Within LDA, VMo3P4 (space group Pmm2) (remark: doubtful: it includes the strain energy of another functional's geometry) is found to have a ΔH_f of -0.81 eV atom⁻¹.
When unstrained C (diamond, Fd-3m) is measured, the band gap is 5.47 eV. C (space group Fd-3m) (+3.6% biaxial strain in the (001) plane) was studied in vdW-DF-cx, where its calculated band gap equals 2.88 eV.
Within PET-OMat-S (machine-learned potential), ScSr2TaO6 (space group Pmm2) (+1.5% uniaxial strain along [100]) is found to have a volume of 13.8 Å³ per atom.
trigonal GeSi2 (space group P3m1) (on the lattice of SnSi2) was studied in r²SCAN, where its calculated band gap equals 0.59 eV.